lithium orthovanadate (#74), non-spin-polarized
functional: r2SCAN+U
density: 2.59 g/cm³

CrZnSe2 (#122)
functional: r²SCAN
density: 4.86 g/cm³
energy above competing phases: 150 meV/atom
cohesive energy: 3.14 eV/atom
states at Fermi level: 0.37 per eV per atom

IrO2 (P42/mnm)
functional: r²SCAN
net moment: 0.00 μB per atom

CsNaCa2Bi2 (P-3m1)
functional: HSE
calculated band gap: 1.23 eV

VLiH2 (#12)
functional: r²SCAN
volume: 7.7 Å³ per atom

Co2Nd2SiC (#71)
functional: GGA-PBE
volume: 17.8 Å³ per atom
lab value: volume 17.99 Å³/atom (296 K, diffraction)

YIr2B2 (Fddd)
functional: GGA-PBE
energy of formation: -0.74 eV per atom

SrCsH3 (#221)
functional: r²SCAN
energy of formation: -0.48 eV per atom

Zn3Na2RbAs3 (#193)
functional: r²SCAN
volume: 24.5 Å³ per atom

PbCsAsO4 (#62)
functional: HSEsol
volume: 17.6 Å³ per atom

Co9H (#12)
functional: r²SCAN
net moment: 1.59 μB per atom

LuTlS2 (#160)
functional: r2SCAN+rVV10
mass that the first step gives off as S: 3.6 %